ordered ZnSe0.75S0.25 (#215), Fe in an interstitial position
functional: the study of a defect in DD-RSH-CAM (with r2SCAN's lattice and size correction)
DD-RSH-CAM energy separation between the deepest defect level and the nearer of the VBM and CBM: 0.76 eV

Hf4NaN5 (#71), (105) surface
functional: r²SCAN
E_vac − EF: 2.04 eV

Mo3In2O12 (#60)
functional: r²SCAN
self-trapping energy EST for electrons: 0.76 eV
electron polaron level below the CBM: 1.82 eV

BiIn2Se (#123)
functional: r2SCAN+rVV10
calculated E_gap: 0.00 eV

In15BiTe8Se16 (#8)
functional: HSEsol
formation energy: -0.52 eV/atom

Li3Mn3Ti2O10 (P-1), neutral O vacancy
functional: r2SCAN+U
M_tot(with vacancy) − M_tot(pristine): 0.00 μ_B

ordered InSb0.5As0.5 (#115), face: (0 0 1)
functional: r²SCAN
proportion of the equilibrium crystal habit covered by {001} faces: 0.0 %

Sr3SiO5 (#140)
functional: a search for hops corrected in HSE06 (with a learned potential, which alone relaxed some or all structures)
3D migration barrier of interstitial H (HSE06): 1.224 eV

Al2Ca3As4 (#15)
functional: GGA-PBEsol
G: 32 GPa
Young's modulus of elasticity: 80 GPa

AlGa2N3 (#36)
functional: HSE
calculated E_gap: 4.05 eV
expt.: AlGa2N3 (alloy, P63mc): band gap 4.09 eV (film, photoluminescence peak)

ordered Hf0.5Zr0.5N (#166), substrate: MgO(001)
functional: r²SCAN
ε_misfit on MgO(001) (best simple lattice match): 7.6 %
minimum coincidence cell area A_min on MgO(001) for misfit up to 2%: 177 Å²

In8AuAs7S32 (#1)
functional: r2SCAN+rVV10
remark: the magnetic order is undecided
maximum local magnetic moment: 0.41 μ_B
saturation magnetisation μ_0M_s: 0.02 T
lowest energy among non-FM spin configurations, referenced to FM: 0.0 meV per magnetic atom

RaGe2O5 (#64)
functional: a search for surface states (r2SCAN)
calculated intrusion of empty surface bands into the bulk gap: 0.00 eV
calculated intrusion of filled surface bands into the bulk gap: 0.03 eV
calculated combined extension of occupied and unoccupied surface states into the gap: 0.03 eV

InClF2 (#136)
functional: r2SCAN+rVV10
calculated E_gap: 3.39 eV

orthorhombic SnMgN2
functional: the study of doping limits (r2SCAN+rVV10, against HSE06's band edges)
n-type doping limit below the CBM: -0.54 eV
p-type pinning level E_pin − E_VBM: 1.18 eV
higher of the two doping limits, each measured into the gap from its band edge: 1.18 eV

Ga5P3Te3 (#7)
functional: HSE
formation energy: -0.44 eV/atom

Sr2PbO4-type SnCd2O4
functional: HSE
calculated E_gap: 2.09 eV

Co2PdS4 (Fd-3m)
functional: r²SCAN
bulk elastic modulus: 129 GPa

ordered Mg0.5Zn0.5S (#122)
functional: HSE
calculated smallest direct gap: 3.94 eV

Hf7AuO16 (#1)
functional: r²SCAN
cell volume per atom: 11.2 A^3/atom

Ga2AuTi (#123)
functional: r²SCAN
bulk elastic modulus: 131 GPa

Tl3Pd2Gd3 (#189), face: (0 0 1)
functional: r²SCAN
γ_(001) for the most stable termination: 0.80 J/m^2
WF of the (001) termination with the lowest surface energy: 4.04 eV

ZnSe (Fm-3m), (331) surface
functional: r²SCAN
ionisation energy: 5.30 eV
expt.: ZnSe (F-43m): ionisation energy 6.82 eV (vacuum-cleaved surface)

Cd2MgSe2S (#9)
functional: r²SCAN
calculated smallest direct gap: 2.01 eV

Al4W11 (#2), (-221) surface
functional: r²SCAN
E_vac − EF: 4.86 eV

ScGaN2 (Pna21)
functional: HSE
calculated smallest direct gap: 4.57 eV
calculated Eg (with SOC): 4.55 eV
D_calc: 4.65 g/cm3
energy relative to competing phases: 186 meV per atom

VMgNaO4 (#62)
functional: r2SCAN+U
formation energy: -2.60 eV/atom

Zr3GeN (#63), (132) surface
functional: r²SCAN
E_vac − EF: 3.52 eV

Mn3Ni34O40 (#139), (001) surface
functional: r2SCAN+U
surface formation energy: 1.10 J/m^2

Cd8Be8Ge16SbP31 (#1), (10-2) surface
functional: r²SCAN
remark: may be polar
surface formation energy: 0.84 J/m^2

Zn2Cu6Ge (#2)
functional: r²SCAN
bulk elastic modulus: 139 GPa

SiTeS (#14)
functional: r2SCAN+rVV10
D_calc: 3.57 g/cm3
energy relative to competing phases: 28 meV per atom
E_coh per atom: 3.86 eV/atom